| Formula | Symmetry | Case | Method | Remark | Result | expt. |
|---|---|---|---|---|---|---|
| ordered Mg0.2Zn0.8O | R3m | N_O defect (site 4 of 5), with 20% nitrogen | HSE06 | - | calculated widest gap near the Fermi level 0.775 eV; calculated gap between filled and empty levels 0.000 eV | Mg0.2Zn0.8O (wurtzite, P63mc): band gap = 3.58 eV (film, 300 K, UV-Vis transmittance and reflectance) |
| MgCd2Zn3S6 | Cm | neutral F_i defect, cell size N_atoms = 36 | r2SCAN | - | calculated widest gap near the Fermi level 2.370 eV; calculated gap between filled and empty levels 0.000 eV | - |
| GaBP2 | Pmc21 | Hg substituting for Ga, 1 in 8 | r2SCAN | - | calculated widest gap near the Fermi level 0.209 eV; calculated gap between filled and empty levels 0.000 eV | - |
| Ga5AlN4P2 | R3 | neutral N_i defect, cell size N_atoms = 24 | HSE06 | - | calculated widest gap near the Fermi level 1.464 eV; calculated gap between filled and empty levels 1.464 eV; net spin moment of the cell 1 μB; largest spin moment on one atom 0.378 μB | - |
| Ga7P3As4 | Imm2 | neutral As vacancy (site 2 of 4), 28-atom cell | HSE06 | - | calculated widest gap near the Fermi level 0.439 eV; calculated gap between filled and empty levels 0.000 eV | - |
| Be3Zn3SeTe5 | P3m1 | Mg_Be defect (site 1 of 3), 1/9 substitution | PBEsol+D3(BJ) | - | calculated widest gap near the Fermi level 1.056 eV; calculated gap between filled and empty levels 1.056 eV | - |
| YTiNO2 | I212121 | As_N defect, 1/8 substitution | r2SCAN | - | calculated widest gap near the Fermi level 1.198 eV; calculated gap between filled and empty levels 1.198 eV | - |
| WMoSe2Te2 | Pmm2 | neutral Se-on-Te antisite (next to 3 W), 24-atom cell | HSE06 | - | calculated widest gap near the Fermi level 1.218 eV; calculated gap between filled and empty levels 1.218 eV | - |
| Sc4In2AlN7 | Imm2 | neutral N vacancy (site 2 of 7), 28-atom cell | TPSSh | doubtful: the moment doesn't fit the electron count, so bands are partly filled on this k-mesh | calculated widest gap near the Fermi level 1.010 eV; calculated gap between filled and empty levels 0.000 eV; net spin moment of the cell 0.851 μB; largest spin moment on one atom 0.138 μB | - |
| BaSrAg2P2 | P-3m1 | neutral Ba_i defect, cell size N_atoms = 24 | HSE06 | - | calculated widest gap near the Fermi level 0.453 eV; calculated gap between filled and empty levels 0.000 eV | - |
| Rb2SnSb2 | Ibam | neutral V_Sn defect, cell size N_atoms = 30 | MVS | - | calculated widest gap near the Fermi level 1.035 eV; calculated gap between filled and empty levels 1.035 eV | - |
| Cs2NaInH6 | Fm-3m | neutral Cu_i defect, cell size N_atoms = 40 | optB86b-vdW | - | calculated widest gap near the Fermi level 0.953 eV; calculated gap between filled and empty levels 0.000 eV | - |
| gamma-GaSe | R3m | - | HISS | - | calculated widest gap near the Fermi level 2.167 eV; calculated gap between filled and empty levels 2.167 eV | band gap = 2.0 eV |
| PNF2 | Cmc21 | Sn_P defect, 1/8 substitution | GW (G₀W₀@r2SCAN) | - | calculated widest gap near the Fermi level 4.080 eV; calculated gap between filled and empty levels 2.518 eV | - |
| InGaAlSb3 | P3m1 | - | HSE06 | - | calculated widest gap near the Fermi level 0.483 eV; calculated gap between filled and empty levels 0.483 eV | - |
| nevskite (BiSe) | - | Si_Bi defect (site 2 of 3), with 5.56% silicon | r2SCANh | - | calculated widest gap near the Fermi level 0.274 eV; calculated gap between filled and empty levels 0.000 eV | - |